First-principles data

crystal  space group  case  expt.  theory  remark  result
In₅Ta₄Zn  P4/mmm, tetragonal  -  -  LDA  doubtful: it includes the strain energy of another functional's geometry  formation energy 0.23 eV per atom
Ta2W3Ti2  R-3m  -  -  LDA  -  density of states N(E) averaged over approximately E_F ± 0.2 eV 1.216 states/eV per atom
Al₄Ge₂NiSc₂  I4/mmm, tetragonal  -  -  r2SCAN  -  formation energy -0.63 eV per atom
COSe  R3m  -  -  rev-vdW-DF2  -  hole eff. mass (directional harmonic avg.) 2.288 m₀
Al₃As₄In₃P₂  P3m1, trigonal  -  -  HSE06  -  theoretical direct band gap 1.352 eV; median optical excitation energy 4.811 eV
Pd7Ge  Fm-3m  -  -  PET-OMat-S (machine-learned potential)  -  G_H 34.10 GPa; isotropic Young's modulus in the Voigt–Reuss–Hill (VRH) scheme 95.53 GPa; elastic stiffness constant C11 179.6 GPa; elastic stiffness constant C12 150.8 GPa; elastic stiffness constant C44 59.99 GPa; ν_VRH 0.401
CsTe₅UZr  Pmma, orthorhombic  applied [001]–[010] shear of +1.5%  -  HSE06  doubtful  magnetization M 0.23 μB per atom
Ba₂Bi₂O₇  C2/m, monoclinic  -3.6% equibiaxial strain in (010), other strain components zero  -  LDA  -  theoretical direct band gap 1.249 eV
Ru3Ni2Cu  P4mm  -0.75% biaxial strain in the (001) plane  -  EV93  -  density of states N(E) averaged over approximately E_F ± 0.2 eV 1.256 states/eV per atom
C₂CaFe₂  I4/mmm, tetragonal  pressure: 6 GPa  -  PBEsol+DMFT  -  long-time d-shell moment in the paramagnet (maximum over sites) 0.164 μB; max. d-shell μ_inst 1.675 μB; quasiparticle mass enhancement 1/Z 1.265
AlAsO₄  Cmcm, orthorhombic  -  AlAsO4 (P3121): volume = 13.61 Å³/atom (173 K, diffraction)  r2SCAN  -  volume per atom 10.5 Å^3/atom
Co₃MnNi₃Pt  Amm2, orthorhombic  +1% (010) biaxial strain  -  PBEsol  -  a-axis length 3.623 angstrom; unit-cell edge length b 6.931 angstrom; c 7.275 angstrom; calculated density 10.96 g/cc; average nearest-neighbor distance ⟨d_NN⟩ 2.479 angstrom; shortest center-to-vertex distance in the Mn coordination polyhedron 2.477 angstrom
SrPdNiAl5  Imm2  -  -  r2SCAN+rVV10  -  density of states N(E) averaged over approximately E_F ± 0.2 eV 0.309 states/eV per atom
Ge₁₂Pb₃Sn  Pm, monoclinic  -  -  PBEsol  -  density of states N(E) averaged over approximately E_F ± 0.4 eV 0.114 states/eV per atom
Cl₄FFeK₂  P4/mmm, tetragonal  -  -  PBEsol  not the ground state  volume per atom 25.0 Å^3/atom
C₄Ge₂Si₃Sn₃  P3m1, trigonal  -  -  rVV10  -  density of states N(E) averaged over approximately E_F ± 0.4 eV 0.137 states/eV per atom
Cu₄PtRh₃  P2/m, monoclinic  pressure: 8 GPa  -  PBEsol  -  density of states N(E) averaged over approximately E_F ± 0.2 eV 0.848 states/eV per atom
Au3AgIn3Sb2  I-4m2  -2% biaxial strain in the (110) plane  -  PBEsol  doubtful  ΔE vs. the undeformed cell 3.743 meV atom⁻¹
In2Al4N3Sb3  P3m1  -  -  r2SCAN  -  density of states N(E) averaged over approximately E_F ± 0.4 eV 0.323 states/eV per atom
Ag₂CdSSiTe₃  P1, triclinic  P1 ordering, 50% unlike pairs  -  r2SCAN  -  formation energy -0.29 eV per atom
Fe2CdSi  P4/mmm  -  -  PBEsol  -  elastic stiffness constant C12 117.8 GPa; elastic stiffness constant C13 116.4 GPa; elastic stiffness constant C33 186.7 GPa; elastic stiffness constant C44 99.64 GPa; maximum local spin moment 1.143 μB; ν_VRH 0.281
La₂Pt₃RhSn₄  P4̄m2, tetragonal  pressure: 6 GPa  -  r2SCAN  -  density of states N(E) averaged over approximately E_F ± 0.2 eV 0.556 states/eV per atom
FK₃Te  Pm3̄m, cubic  -  -  PET-OMat-S (machine-learned potential)  -  volume per atom 30.3 Å^3/atom
GeSSeSn  Pm, monoclinic  -  -  r2SCAN+rVV10  -  volume per atom 24.2 Å^3/atom
Na2Al2As3  P21/c  -2.4% biaxial strain in the (010) plane  -  HSE06  -  theoretical energy gap 1.87 eV
Ge₄Hf₃Sb₄Sc  Fmm2, orthorhombic  -  -  PBEsol  -  theoretical energy gap 0.00 eV
CaCsI₃  Cmcm, orthorhombic  -  -  GW (G₀W₀@r2SCAN)  -  theoretical direct band gap 6.208 eV
Ge₂LaPtSi  I4mm, tetragonal  -  -  PET-OMat-S (machine-learned potential)  -  volume per atom 19.8 Å^3/atom
C₄MgN₈Sn₃  R3̄m, rhombohedral  -  -  r2SCAN  -  θ_D from elastic constants 346.0 K
Ru₈W  I4/mmm, tetragonal  applied [001]–[110] shear of +4.5%  -  GFN1-xTB (tight binding)  -  ΔE vs. the undeformed cell 16.55 meV atom⁻¹; shearing stress 7.943 GPa
Ga2Te2ClBr  P-1  P-1 order with 50% unlike pairs  -  PET-OMat-S (machine-learned potential)  doubtful: it includes the strain energy of another functional's geometry  E − E(Cm ordering) -0.171 meV atom⁻¹
antiperovskite Ca₃OSn  Pm3̄m, cubic  -  -  PBEsol  -  formation energy -1.71 eV per atom